Computed values

DFT (PBE) run on LuIn3 in Pm-3m, #221, keeping the LaIn3 lattice finished: shear modulus (Hill average) = 12.66 GPa, Young's modulus (Hill average) = 33.21 GPa, elastic constant C11 = 46.62 GPa, elastic constant C12 = 20.88 GPa, elastic constant C44 = 12.52 GPa, Poisson's ratio (Hill average) = 0.312
SevenNet-l3i5 (machine-learned potential) run on ZnGePSb in I212121, #24 finished: formation energy = -0.07 eV per atom
DFT (PBEsol) run on rutile-type RhO2, under uniaxial strain of +1.5% in the [110] direction finished: volume = 10.3 Å³ per atom
DFT (LDA) run on MnSnO4 in Cmmm, #65 finished: magnetic moment = 0.50 μB per atom
GW (G0W0 from PBEsol) run on tetragonal PbTiO3 finished: calculated band gap = 3.51 eV
DFT (LDA) run on GeZrO4 in Pmmn, #59 finished: density = 6.174 g/cm³, mean distance to the nearest neighbour = 1.937 Å, lattice constant a = 3.371 Å, lattice constant b = 3.438 Å, lattice constant c = 10.58 Å, mean distance from the Ge site to its 8 nearest neighbours = 2.155 Å
r2SCAN+rVV10 run on cubic perovskite BaTiO3 finished: shear modulus (Hill average) = 122.4 GPa, Young's modulus (Hill average) = 301.2 GPa, elastic constant C11 = 326.8 GPa, elastic constant C12 = 115.7 GPa, elastic constant C44 = 135.2 GPa; vs measured: Young's modulus = 120 GPa (cubic, ceramic, above Tc), C11 = 214 GPa (cubic), C12 = 140 GPa (cubic), C44 = 108 GPa (cubic, single crystal, paraelectric phase); BaTiO3 (tetragonal, P4mm): shear modulus = 67 GPa (polycrystal, 293 K)
DFT (PBE) run on cubic BaZrO3 in Pm-3m finished: hole mass (harmonic mean over directions) = 1.230 m_e, shear modulus (Hill average) = 94.38 GPa, Young's modulus (Hill average) = 233.7 GPa, elastic constant C11 = 289.7 GPa, elastic constant C12 = 78.28 GPa; vs measured: shear modulus = 97.2 GPa (polycrystal, 96% dense, 298 K), Young's modulus = 240.5 GPa (polycrystal, 96% dense, 298 K)
DFT (LDA) run on YGa5N6 in P-3m1, #164 finished: volume = 10.1 Å³ per atom
mBJ run on ScAl5N6 in C2/m, -2% uniaxial strain along [010] finished: hole mass (harmonic mean over directions) = 0.619 m_e
LAK run on CsLaSeTe in Pmm2 (remark: doubtful: it includes the strain energy of another functional's geometry) finished: formation energy = -1.59 eV per atom
DFT (PBE) run on Pd in Fm-3m finished: bulk modulus = 169 GPa; vs measured: bulk modulus = 193.1 GPa (fcc, 298 K, derived from single-crystal elastic constants)
DFT (r2SCAN) run on MgMnZnN3 in Cc, #9, spin-unpolarized finished: calculated band gap = 0.00 eV
PBE+D3(BJ) run on FeNbAs2Cl2 in P-6m2, #187, alternating spin-up and spin-down (0001) planes finished: magnetic moment = 0.00 μB per atom
DFT (LDA) run on ZrPtS4 in P2/m, #10 finished: calculated band gap = 0.41 eV
DFT (PBE) run on Ba2ZrPbO6 in P4/mmm, #123, at 8 GPa finished: volume = 15.1 Å³ per atom